First-principles data

Within HSE06@PBE, GeO4Si(001) [P2_1] (14.3 Å film) is found to have a valence band maximum below the vacuum level of 9.51 eV.
Within PBE+D3(BJ), Cl2CsIPb [P4/mmm] is found to have an electron band mass of 0.18 m0.
As2MoNb(11-20) [P-6m2] (9.5 Å film) was studied in DFT-LDA, where its electronic density of states near the Fermi level (within about 0.2 eV) equals 0.743 states/eV per atom.
Within GGA-PBEsol, a two-dimensional (2D) nanosheet of SeTeZr is found to have a cell parameter a of 3.812 angstrom and a thickness between the outermost atoms of 3.381 angstrom.
The (110) facet of thortveitite (O7Sc2Si2) (10.1 Å film) was studied in AM05, where its valence band maximum below the vacuum level equals 7.07 eV.
Within GGA-PBEsol, face-centered cubic Cu(111) (16.8 Å film) is found to have a WF of 4.87 eV. Experiment gives it a work function of 4.9 eV (fcc, (111) face, STM local work function spectroscopy).
BiGe2Sb3Se4Te4 [Cm] was studied in r²SCAN (remark: doubtful: so small a gap may close between the k-points), where its calculated band gap Eg equals 0.06 eV.
Within GGA-PBE, AlGa2LuO6 [R3] is found to have a direction-averaged hole mass mh (harmonic mean) of 1.886 m0.
Within HSE06@PBE, AlBN2(11-20) [R3m] (8.6 Å film) is found to have an electron affinity of 2.16 eV.
AsNb6P5(010) [Imm2] (15.0 Å film) was studied in GGA-PBEsol, where its electronic density of states near the Fermi level (within about 0.2 eV) equals 0.451 states/eV per atom.
Within GGA-PBE, a neutral C vacancy (V_C) (site 2 of 2) in CHf [P6_3mc] (32-atom cell, C-rich) is found to have an E_form of 1.99 eV.
CGeO16Si4Sn2 [C2] was studied in GGA-PBE, where its average distance from Ge to its 4 nearest neighbors equals 1.750 angstrom and its average distance from C to its 4 nearest neighbors equals 1.398 angstrom.
AgCo(11-20) [P-6m2] (9.3 Å film) was studied in GGA-PBEsol, where its average nearest-neighbor distance equals 2.451 angstrom, its slab thickness between the outermost nuclei equals 8.490 angstrom and its min. internuclear distance equals 2.217 angstrom.
Within GGA-PBE, a two-dimensional (2D) nanosheet of Mo2Se3Te [Cm] (2 layers) (remark: doubtful) is found to have an electron affinity of 3.60 eV.
GePt2Si(100) [Pmn2_1] (5.4 Å film) was studied in GGA-PBE, where its electronic density of states near the Fermi level (within about 0.2 eV) equals 0.455 states/eV per atom.
Within MACE-MPA-0 (machine-learned potential), neutral antisite W on the Ge sublattice (W_Ge) in GeSiW [I4mm] (27-atom cell, from the pure elements) is found to have an E_form of 1.46 eV.
Within DFT-LDA, Ba2MnO3 [C2/c] (remark: not the ground state; doubtful: it includes the strain energy of another functional's geometry) is found to have an enthalpy of formation of -2.51 eV/atom.
Within GGA-PBEsol, the (100) surface of B2Te5 [I4/m] (8.0 Å film) is found to have a valence band maximum below the vacuum level of 4.97 eV.
InN4Sc3(11-20) [R-3m] (6.5 Å film) was studied in optB88-vdW, where its calculated band gap Eg equals 1.01 eV.
NZr2(001) [P4_2/mnm] (6.6 Å film) was studied in PET-MAD-S 1.6 (machine-learned potential), where its surface formation energy equals 2.34 J/m2.
A neutral K vacancy (V_K) in K2NbO6Ta [P4/mmm] (40-atom cell) was studied in r²SCAN (remark: doubtful: the cell isn't fully relaxed), where its M_tot per cell equals 0.563 μB and its maximum site-projected spin moment equals 0.036 μB.
BiHfPt(110) [I4mm] (12.1 Å film) was studied in WC, where its WF equals 4.03 eV.
SSeW [R3m] was studied in PET-MAD-S 1.6+D3(BJ) (machine-learned potential), where its average volume per atom equals 19.2 Å3/atom.
AsB2Ga2N2Sb [Pm] was studied in DFT-LDA (remark: doubtful: it includes the strain energy of another functional's geometry), where its mixing enthalpy with respect to Pmn21 GaBNAs and Pmn21 GaBNSb equals 24.98 meV/atom.